Computed values

compound & space group & case & experiment & theory & remark & result \\
\hline
ScSi$_2$TaO$_8$ & No. 119 & (110)-plane biaxial strain: -0.75% & - & DFT (PBEsol) & - & lattice strain Δd/d$_0$ of the (110) planes 0.829 % \\
Ru$_4$Ge$_3$Si & No. 146 & (0001)-plane biaxial strain: -0.75% & - & r2SCAN meta-GGA & - & lattice strain Δd/d$_0$ of the (0001) planes 0.448 % \\
Al$_3$As$_2$Sb & No. 156 & - & - & DFT (PBEsol) & - & hole effective mass m$_h$* harmonically averaged over directions 0.223 mₑ; G$_H$ 34.81 GPa; Hill-averaged Young's modulus 88.45 GPa; elastic stiffness coefficient c$_{11}$ 116.4 GPa; elastic stiffness coefficient c$_{12}$ 40.15 GPa \\
zinc metasilicate & No. 44 & - & ZnSiO3 (amorphous): density = 3.86 g/cm³ (glass) & DFT (PBEsol) & - & a-axis lattice constant 2.751 Å; lattice parameter b 10.86 Å; c-axis lattice parameter 5.868 Å; mass density 5.358 g/cm^3; mean nearest-neighbour (NN) spacing 1.832 Å; shortest O–neighbor distance in the first coordination shell 1.776 Å \\
yttrium nitride & No. 225 & at the lattice parameters of ScN & - & DFT (PBE) & - & polycrystalline longitudinal sound velocity 9.406 km/s; transverse sound velocity v$_t$ of the polycrystalline aggregate 5.073 km/s; θ$_D$ from the mean sound velocity 746.6 K \\
MoTeSe & - & ultrathin sheet & - & Stillinger-Weber (force field) & - & lowest q = 0 optical phonon frequency ν$_{opt}$ (minus sign if imaginary) 97.17 cm-1 \\
Li$_2$TaNbO$_6$ & No. 15 & - & - & MACE-MPA-0 (machine-learned potential) & - & V/N 12.6 Å³ per atom \\
BiAlCo2 & P21 & +0.5% uniaxial strain along [010] & - & DFT (PBE) & - & V/N 15.2 Å³ per atom \\
GaAlO3 & R-3 & R-3 order with 38% unlike pairs & GaAlO3 (alloy, R-3c): band gap = 6.45 eV (film, XPS energy-loss onset) & PBE0@PBE & - & theoretical electronic band gap 6.60 eV \\
AgInCuSn & No. 31 & - & - & DFT-LDA & - & N(E) within ~0.2 eV of E$_F$ 0.345 states/eV per atom \\
Mg4Se3Te & P3m1 & - & - & DFT (PBE) & doubtful: it includes the strain energy of another functional's geometry & ΔH$_f$ -1.14 eV atom⁻¹ \\
Cd$_3$ZnSe$_4$ & No. 156 & (0001)-plane biaxial strain: -2.25% & - & DFT (PBE) & - & electron effective mass m* 0.07 mₑ \\
GeC5Si2 & Cm & - & - & DFT (PBE) & - & V/N 9.6 Å³ per atom \\
HgPbSTe & No. 160 & - & - & DFT (PBE) & - & V/N 36.4 Å³ per atom \\
tungsten diselenide & - & ultrathin sheet & - & DFT (PBEsol) & - & mean nearest-neighbour (NN) spacing 2.535 Å; vertical height h between the lowest and highest atoms 3.764 Å; a-axis lattice constant 3.251 Å; lattice parameter b 5.880 Å; average Se-site bond length (3 nearest neighbors) 2.560 Å \\
rock-salt lithium hydride & - & uniaxial [110] strain of +3%, laterally clamped & - & r2SCAN meta-GGA & - & lowest q = 0 optical phonon frequency ν$_{opt}$ (minus sign if imaginary) 544.9 cm-1 \\
Ca$_2$FeSbO$_6$ & No. 11 & - & - & DFT (PBE) & not the ground state & theoretical electronic band gap 0.00 eV \\
Sc$_3$In$_2$GaN$_6$ & No. 146 & - & - & DFT (PBE) & - & lowest q = 0 optical phonon frequency ν$_{opt}$ (minus sign if imaginary) 104.1 cm-1; mean electronic dielectric constant ε$_∞$ 6.894; directionally averaged long-wavelength refractive index 2.626 \\
Ag2AuSn & Pmm2 & - & - & r2SCAN meta-GGA & - & N(E) within ~0.2 eV of E$_F$ 0.241 states/eV per atom \\
ZnAl$_2$CSi & No. 156 & pressurized to 3 GPa & - & LAK & - & theoretical electronic band gap 0.00 eV \\
MoS2 & - & sheet & - & DFT-LDA & - & electron affinity (EA) 4.22 eV \\
RbCaI$_3$ & No. 62 & - & - & DFT (PBE) & - & V/N 44.2 Å³ per atom \\
NiZnSn$_2$ & No. 164 & - & - & DFT (PBE) & - & B$_0$ 73 GPa \\
BiSbSeTe$_2$ & - & ultrathin sheet & - & DFT (PBE) & doubtful & ionisation energy 5.22 eV \\